Simulation summary

| Crystal | Space group | System | experiment | Functional | Average volume per atom [A^3/atom] |
|---|---|---|---|---|---|
| Pb3CdSe4 | C2/m, monoclinic | -2.25% (010) biaxial strain | - | r2SCAN | 27.1 |
| Sb2O3 | P21/c, monoclinic | -1.2% (010) biaxial strain | unstrained Sb2O3 (Fd-3m): volume = 17.34 Å³/atom (diffraction) | PET-OMat-S+D3(BJ) (machine-learned potential) | 15.9 |
| Y2IrNi3 | R-3m | - | - | PBEsol | 15.4 |
| GaAlB2As2P2 | Pm, monoclinic | - | - | PET-OMat-S (machine-learned potential) | 17.3 |
| SnSe2 | Pbcn, orthorhombic | - | SnSe2 (P-3m1): volume = 25.64 Å³/atom (diffraction) | LAK | 27.6 |
| Na2ZnSnS4 | I-42m | - | - | r²SCAN+D3(BJ)+SOC | 24.3 |
| Mo2AlRh | Cmmm, orthorhombic | - | - | r2SCAN | 14.8 |
| YGe3 | Cmcm | +2.4% biaxial strain in the (010) plane | - | rev-vdW-DF2 | 21.9 |
| La2Sn2Te | R-3m | - | - | HSE06 | 32.2 |
| β-WO3 | Pbcn, orthorhombic | P = 9 GPa | WO3 (P21/c) at ambient pressure: volume = 13.24 Å³/atom (diffraction) | HSE06 | 12.1 |
| RbBaSb | F-43m | - | - | PBEsol | 47.3 |
| Ta2Ti2CN | P3m1, trigonal | - | - | SOGGA | 12.9 |
| Li7O2Cl3 | I4/mmm, tetragonal | - | - | PET-OMat-S (machine-learned potential) | 12.8 |
| BaPdHgGa | R3m, rhombohedral | - | - | N12 | 25.7 |
| YNi2Ge2 | I4/mmm, tetragonal | - | - | LAK | 16.5 |
| CrC | Fm-3m | - | - | r2SCAN | 8.9 |
| ordered Mg0.5Zn0.5O | P3m1, trigonal | uniaxially strained by +3% along [0001] | - | PBEsol | 12.0 |
| Ag2CuSbTe4 | I-42m, tetragonal | uniaxially strained by +2% along [100] | - | PET-OMAD-S (machine-learned potential) | 30.6 |
| CaMgIn | P4/nmm, tetragonal | P = 4 GPa | - | HSE06 | 25.7 |
| Cu2Ga2Se3S | C2, monoclinic | P = 3 GPa | - | PET-OMat-S+D3(BJ) (machine-learned potential) | 20.0 |
| LuSbSe | I4/mmm, tetragonal | - | - | mBEEF | 23.9 |
| Al3NAs2 | I-4m2, tetragonal | +3% (001) biaxial strain | - | r2SCAN | 18.1 |
| ZrNbAlC | P-6m2, hexagonal | - | - | HSE06 | 15.6 |
| Ir4PdAuZn6 | I4/mmm, tetragonal | - | - | r²SCAN+SOC | 13.9 |